Simulation summary

CuPt-ordered GaP0.5As0.5(11-20) surface, slab thickness = 7.8 Å; PBEsol; calculated band gap 1.02 eV; vs measured: bulk GaP0.5As0.5 (alloy, F-43m): band gap = 2.0 eV (300 K)
Mg4La5Al (space group P4/mmm), (110) surface, 5.5 Å film; PBEsol; density of states within about 0.2 eV of the Fermi level 1.551 states/eV per atom
tetragonal B2CS (space group I-42d, #122); PBEsol+D3(BJ); calculated band gap 1.15 eV
orthorhombic VMnIrNi intermetallic (space group Pmmm, #47), Ti_V, 1 of 8 replaced; r2SCAN (remark: doubtful); density of states within about 0.4 eV of the Fermi level 0.750 states/eV per atom; spin polarisation near the Fermi level -35.10 %; net spin moment of the cell 20.75 μB; largest spin moment on one atom 3.455 μB
trigonal hafnium tantalum gallium carbide HfTaGaC (space group P-3m1, #164), In_Ga, 1 of 8 replaced; r2SCAN+SOC; substitution energy 0.47 eV
SrSnTeO6 (space group P312), (11-20) surface, 5.3 Å film; SCAN+rVV10; calculated smallest direct gap 2.482 eV
orthorhombic Ga4NPAs2 (space group Amm2, #38), Sb_As, 1 of 8 replaced; LDA (remark: doubtful: it includes the strain energy of another functional's geometry); substitution energy 0.92 eV
hexagonal BaLaAu4 intermetallic (space group P6/mmm, #191); r2SCAN; calculated band gap 0.00 eV